First-principles data

Formula, Symmetry, Case, Theory, Remark, Result, experimental value
MnAlSi, I4mm, "Ge substituting for Si, 1 in 16", AM05, -, computed widest gap near the Fermi level 0.416 eV; computed gap between filled and empty levels 0.416 eV, -
orthorhombic YScO3, Imma, "Ba_Y, 1 of 6 replaced", HSE12s, -, computed widest gap near the Fermi level 3.823 eV; computed gap between filled and empty levels 1.829 eV; net spin moment of the cell 1 μB; largest spin moment on one atom 0.698 μB, "YScO3 (phase not stated): band gap 5.8 eV (film, co-sputtered on Ge)"
rock-salt ScN, Fm-3m, "Na substituting for Sc, 1 in 16", DFT-HSE06, -, computed widest gap near the Fermi level 1.175 eV; computed gap between filled and empty levels 0.000 eV, undoped ScN (Fm-3m): band gap 0.9 eV
orthorhombic KLiCu2Cl4, I222, "Li_Cu (q = 0), simulation box of 32 atoms", r²SCAN+D3(BJ), -, computed widest gap near the Fermi level 2.474 eV; computed gap between filled and empty levels 2.474 eV, -
Mg2Cd3S4Te, I-4m2, -, DFT-HSE06, -, computed widest gap near the Fermi level 1.714 eV; computed gap between filled and empty levels 1.714 eV, -
MgZn2WN4, I-42m, "Sb substituting for Mg, 1 in 5", DFT-HSE06, -, computed widest gap near the Fermi level 1.202 eV; computed gap between filled and empty levels 0.993 eV; net spin moment of the cell 1 μB; largest spin moment on one atom 0.176 μB, -
chalcopyrite ZnSnAs2, I-42d, "Nb substituting for Sn, 1 in 8", DFT-HSE06, -, computed widest gap near the Fermi level 0.563 eV; computed gap between filled and empty levels 0.563 eV; net spin moment of the cell 1 μB; largest spin moment on one atom 0.708 μB, "undoped ZnSnAs2 (I-42d): band gap 0.7 eV (polycrystal, thermal gap from Arrhenius slope of high-temperature conductivity)"
monoclinic ordered In0.5Ga0.5N, Pm, "Sc_In (site 2 of 3), 1 of 6 replaced", DD-RSH-CAM, -, computed widest gap near the Fermi level 1.744 eV; computed gap between filled and empty levels 1.744 eV, "In0.5Ga0.5N (alloy, wurtzite, P63mc): band gap 1.75 eV (film, 295 K, optical absorption)"
HfS2, -, "Zr_Hf in a sheet, 1 of 16 replaced", HISS, -, computed widest gap near the Fermi level 2.586 eV; computed gap between filled and empty levels 2.586 eV, -
In2CrTeO8, Cmmm, -, r²SCANh, doubtful, computed widest gap near the Fermi level 1.429 eV, -
monoclinic Sr2Bi2O2S3, C2/m, "P_O, 1 of 6 replaced", TASK, doubtful, computed widest gap near the Fermi level 1.172 eV, -
monoclinic Cd2Zn3S3Se2, Cm, -, DD-RSH-CAM, -, computed widest gap near the Fermi level 1.971 eV; computed gap between filled and empty levels 1.971 eV, -
rhombohedral Zn6SSe5, R3, "Ga_Zn (site 4 of 4), 1 of 24 replaced", DFT-PBEsol, -, computed widest gap near the Fermi level 1.260 eV; computed gap between filled and empty levels 0.000 eV, -
monoclinic Zn3S2Te, Cc, "As_S (site 1 of 2), 1 of 12 replaced", DFT-r2SCAN, "doubtful: the moment doesn't fit the electron count, so bands are partly filled on this k-mesh", computed widest gap near the Fermi level 1.665 eV; computed gap between filled and empty levels 0.000 eV, -
orthorhombic NiB4O7, Cmcm, -, WC, -, computed widest gap near the Fermi level 3.089 eV; computed gap between filled and empty levels 0.597 eV, -
tetragonal CsCuC2, P4_2/mmc, -, DD-RSH-CAM, -, computed widest gap near the Fermi level 4.331 eV; computed gap between filled and empty levels 4.331 eV, -
K3BiAs6Se12, P-3, "neutral Se interstitial, 44-atom cell", AM05, -, computed widest gap near the Fermi level 1.387 eV; computed gap between filled and empty levels 1.387 eV, -
monoclinic InGa5P5As, Cm, -, DFT-HSE06, -, computed widest gap near the Fermi level 1.214 eV; computed gap between filled and empty levels 1.214 eV, -
B-Ta2O5, -, "Ir_Ta, with 25% iridium", DFT-HSE06, -, computed widest gap near the Fermi level 1.446 eV; computed gap between filled and empty levels 1.122 eV; net spin moment of the cell 2 μB; largest spin moment on one atom 0.952 μB, undoped Ta2O5 (phase not stated): band gap 4.0 eV
orthorhombic W2VReS8, Imm2, -, DFT-HSE06, -, computed widest gap near the Fermi level 0.956 eV; computed gap between filled and empty levels 0.956 eV, -
monoclinic CsTlIn2I4, P2/m, -, AK13, -, computed widest gap near the Fermi level 3.433 eV; computed gap between filled and empty levels 3.433 eV, -
MgZn2O3, C2221, -, TPSSh, -, computed widest gap near the Fermi level 2.503 eV; computed gap between filled and empty levels 2.503 eV, "MgZn2O3 (alloy, P63mc): band gap 3.99 eV (film, optical transmission)"
orthorhombic Al2SiO5, Pnnm, "Sb_Si, 1 of 4 replaced", DFT-HSE06, -, computed widest gap near the Fermi level 2.462 eV; computed gap between filled and empty levels 1.623 eV; net spin moment of the cell 1 μB, "undoped Al2SiO5 (andalusite, Pnnm): band gap 9.2 eV (300 K, normal-incidence specular reflectance)"
brownmillerite Sr2In2O5, Ima2, "P_O (site 1 of 3), 1 of 20 replaced", TASK, -, computed widest gap near the Fermi level 1.755 eV; computed gap between filled and empty levels 0.602 eV, -
monoclinic ZrVO4, C2/m, -, TM, doubtful, computed widest gap near the Fermi level 1.800 eV, -
orthorhombic ZnSiN2, Pna2_1, -, DFT-HSE06, -, computed widest gap near the Fermi level 4.856 eV; computed gap between filled and empty levels 4.856 eV, -
HfZr2TiO8, C2/m, "neutral Zr vacancy, 36-atom cell", r²SCAN+rVV10, -, computed widest gap near the Fermi level 2.361 eV; computed gap between filled and empty levels 0.607 eV, -
orthorhombic In2Al2NP3, Pmm2, "C_P (site 1 of 2), 1 of 12 replaced", DFT-HSE06, doubtful, computed widest gap near the Fermi level 0.584 eV; net spin moment of the cell 0.500 μB; largest spin moment on one atom 0.052 μB, -
Mg3ZnO4, C2/c, -, DSH, -, computed widest gap near the Fermi level 6.931 eV; computed gap between filled and empty levels 6.931 eV, -
tetragonal AgInTe2, I-42d, "Be_In, 1 of 8 replaced", DFT-r2SCAN, -, computed widest gap near the Fermi level 0.719 eV; computed gap between filled and empty levels 0.000 eV, "undoped AgInTe2 (chalcopyrite, I-42d): band gap 0.97 eV (300 K)"
Ga8P3As3Sb2, Amm2, "Sn substituting for Ga (next to 4 As), 1 in 16", r²SCAN+rVV10, -, computed widest gap near the Fermi level 0.402 eV; computed gap between filled and empty levels 0.000 eV, -
MnSb2O6, P-31m, "Bi substituting for Sb, 25% Bi", DFT-HSE06, -, computed widest gap near the Fermi level 1.863 eV; computed gap between filled and empty levels 1.863 eV; net spin moment of the cell 10 μB; largest spin moment on one atom 4.537 μB, "MnSb2O6 (P321): band gap 1.78 eV (nanostructure, photoacoustic spectroscopy)"